CoMn2Ni5 (space group P3m1) | PBEsol | formation enthalpy: 0.02 eV per atom
NiSe6Ta2 (space group C2/m) | r2SCAN (remark: doubtful: it includes the strain energy of another functional's geometry) | formation enthalpy: -0.76 eV per atom
Hf3NbS8 (space group R-3m) | LDA (remark: doubtful: it includes the strain energy of another functional's geometry) | formation enthalpy: -1.53 eV per atom
P2Ru2Sc (space group I4/mmm) | PET-MAD-S 1.6 (machine-learned potential) | formation enthalpy: -1.07 eV per atom
CuAu-ordered CuInS2 (space group P-4m2) | LAK | formation enthalpy: -0.78 eV per atom; vs measured: CuInS2 (I-42d): formation enthalpy -222 kJ/mol, or -0.574 eV per atom (give or take 0.034, from 902 to 1,110 K, by Knudsen-cell mass spectrometry)
TaCu4Al5 (space group P4/mmm) | PET-OMat-S (machine-learned potential) (remark: doubtful: it relaxed to a cell whose proportions differ from the given one's by over 8%) | formation enthalpy: -0.18 eV per atom
PtCuGaAl (space group F-43m) | HSE06 | formation enthalpy: -0.59 eV per atom
Ag3BaMg2 (space group P4/mmm) | PBEsol | formation enthalpy: -0.17 eV per atom